Computed values

r2SCAN+rVV10 run on tetragonal Ba₄AgSc₂O₇Br₂ (I4mm, tetragonal) finished: volume = 18.4 Å³ per atom
r2SCAN+U run on tetragonal LaBiO₃ (P4/nmm, tetragonal) finished: bulk modulus = 48 GPa
r²SCAN run on monoclinic Bi₃PtGe₂O₁₁ (Pc, monoclinic) finished: formation energy = -1.35 eV per atom
HSE06 run on tetragonal beryllium silicate (I4̄2d, tetragonal) finished: computed least direct gap = 8.12 eV [measured: Be2SiO4 (R-3): band gap 8.5 eV (single crystal, 300 K, estimate from VUV reflection and luminescence excitation spectra)]